Calculated properties

MnRh2Si [I4/mmm] by DFT (PBEsol) -> volume 12.9 Å³/atom
monoclinic Sr<sub>3</sub>Si<sub>2</sub>As<sub>4</sub> [C2/c, #15] by DFT (PBEsol) -> volume 26.4 Å³/atom; vs expt.: volume = 26.78 Å³/atom (diffraction)